First-principles data

Experimentally, unstrained PdTe (P63/mmc) has a band gap of 0 eV (a metal, no gap). When kotulskite (PdTe) ([1-100], [0001] shear strain component = +2.25%) is calculated with vdW-DF2, the calculated band gap is 0.00 eV.
We ran WC on ScPd2Ni in P4/mmm, tetragonal (without spin polarization) and found that its density of states within about 0.4 eV of the Fermi level is 0.950 states/eV per atom.
When SbSe2 in C2/m, monoclinic is calculated with revTPSS (remark: doubtful: it includes the strain energy of another functional's geometry), the formation energy is -0.25 eV/atom.
We ran rMS-RPBEl on Ti2Fe3Al in P4/mmm and found that its density of states within about 0.2 eV of the Fermi level is 0.709 states/eV per atom.
When CdCr2GeO6 in R3, rhombohedral (in the CdCr2SnO6 lattice) is calculated with HSE06 hybrid DFT, the electron effective mass is 1.38 m_e.
We ran rev-vdW-DF2 on ScNi2Pt2Au in Imm2, orthorhombic and found that its density of states within about 0.2 eV of the Fermi level is 0.816 states/eV per atom.
We ran evGW@r2SCAN on La2Sc3GaN6 in Pm and found that its calculated smallest direct gap is 0.816 eV.
As measured, Bi (R-3m) at ambient pressure has a volume of 35.38 Å³/atom (diffraction). When Bi in Pnma, orthorhombic (at 4 GPa) is calculated with optPBE-vdW, the volume is 32.2 Å³/atom.
In experiments on unstrained Mn4N (Pm-3m), the volume is 11.57 Å³/atom (diffraction). We ran SevenNet-l3i5 (machine-learned potential) on Mn4N in Pm-3m, cubic (under biaxial strain of -1.5% in the (110) plane) and found that its volume is 10.3 Å³/atom.
We ran PET-OMAD-S (machine-learned potential) on Cs3Rb3Bi2 in P3m1 (remark: without LO-TO splitting) and found that its highest zone-center phonon is 81 cm-1.
When ZrAuGa in P63/mmc, hexagonal is calculated with PET-OMat-S (machine-learned potential), the lowest optical phonon at the zone centre (negative if imaginary) is -49.81 cm⁻¹.
We ran HSE03 on Ti2Rh2Co2ZnAl in Pmmm and found that its calculated band gap is 0.00 eV.